Calculated properties

r²SCAN run on (110)-oriented LiCu2Si surface [Fm-3m, No. 225] finished: vacuum work function = 4.14 eV
the study of doping limits (r2SCAN, against HSE06's band edges) run on HgPdP2O7 [C2/c] finished: E_CBM − E_pin for n-type doping = 0.775 eV, p-type dopability limit above the valence band edge = 0.15 eV
r²SCAN run on Sr4AuCd3 [P4/mmm, No. 123] finished: rigidity modulus = 16 GPa, E = 41 GPa
r²SCAN run on Nb2Te2S [P2_1/m, No. 11] finished: magnetization M = 0.00 μB/atom
r²SCAN run on CsC4O3N2H4Br [P2_1/c, No. 14] finished: bulk modulus B = 12 GPa
r²SCAN run on Fe13Ni3 [Amm2, No. 38] finished: ρ = 8.07 g/cm3, energy relative to competing phases = 15 meV per atom, cohesive energy = 4.70 eV atom⁻¹, N(EF) = 0.67 per eV per atom
r2SCAN+U run on columbite-type NiV2O6 [Pbcn] finished: average volume per atom = 9.8 Å³ per atom; vs measured: NiV2O6 (P-1): volume = 10.88 Å³/atom (diffraction)
r²SCAN run on Nd2CoC [Immm, No. 71] finished: average volume per atom = 23.0 Å³ per atom
r2SCAN+rVV10 run on ScHf2N3 [P-3m1, No. 164] finished: elongation of the equilibrium crystal habit = 1, ECS flatness = 1.01, surface area fraction of the dominant form on the equilibrium crystal shape = 93 %, Wulff-shape surface energy Σγ_hkl A_hkl/ΣA_hkl = 1.958 J/m², energy of formation for a particle 5 nanometres in size = -1.916 eV atom⁻¹, ECS sphericity = 0.82
r²SCAN run on TaFePd6 [P4/mmm, No. 123] finished: largest atom-resolved magnetic moment = 3.56 Bohr magnetons, magnetization = 0.39 T, abs((N_↑ − N_↓)/(N_↑ + N_↓)) at EF = 40 %, lowest energy among non-FM spin configurations, referenced to FM = 11 meV per magnetic atom
r2SCAN+rVV10 run on Bi2Se [P-3m1, No. 164] finished: ρ = 8.85 g/cm3, energy relative to competing phases = 58 meV per atom, cohesive energy = 2.76 eV atom⁻¹, N(EF) = 0.47 per eV per atom
r2SCAN, with HSE06's ε∞ run on CaYO2(O2) [Cm] finished: total (electronic + ionic) dielectric constant = 9.0
r²SCAN run on Ag3TaSe4 [P-43m], neutral Ag vacancy, Ag-rich finished: formation energy = 0.88 eV
r²SCAN run on (001)-oriented Cr3MnAl2 surface [P4mm, No. 99] finished: r2SCAN-calculated energy of nondissociative adsorption of H2 = -0.10 eV
r²SCAN run on FeZn [P4/mmm] finished: rigidity modulus = 55 GPa, E = 147 GPa
r²SCAN run on Fe4Pt [I4/m, No. 87] finished: average volume per atom = 12.6 Å³ per atom
r²SCAN run on Bi2Mg4O9 [P-3c1, No. 165], chlorine interstitial finished: E_bind (single Cl interstitial) = -4.28 eV, volume occupied by a single inserted Cl atom = 24.1 Å^3, change in total magnetization of the cell upon insertion of one Cl atom = 0.99 Bohr magnetons
r²SCAN run on Ba2LaBiO6 [C2/m, No. 12] finished: ρ = 7.00 g/cm3, energy relative to competing phases = -65 meV per atom, cohesive energy = 5.33 eV atom⁻¹
r²SCAN run on Zr5TiN6 [C2/m, No. 12], Pt as a dilute alloying solute finished: platinum heat of solution = 2.43 eV, enthalpy of solution of Pt at saturation = 2.96 eV, volume change per Pt solute atom = 6.1 Å^3
r2SCAN+rVV10 run on Ac2MnO5 [Pnma, No. 62] finished: rigidity modulus = 77 GPa, E = 194 GPa
RPBE run on (0001)-oriented ordered Hf0.2Ti0.8Se2 surface [P-3m1, No. 164] finished: DFT (RPBE) adsorption energy for H* = 0.74 eV
HSE run on stannite-type copper zinc silicon selenide finished: theoretical min. direct gap = 1.57 eV, theoretical energy gap including spin-orbit interaction = 1.49 eV; vs measured: Cu2ZnSiSe4 (wurtz-stannite, Pmn21): smallest direct gap = 2.35 eV (300 K), band gap = 2.2 eV (300 K, indirect)
r²SCAN run on (10-11)-oriented Na6CuGe2 surface [R-3m, No. 166] finished: surface energy = 0.37 J/m²
RPBE run on (100)-oriented AgIn surface [Pnma, No. 62] finished: vacuum work function = 3.88 eV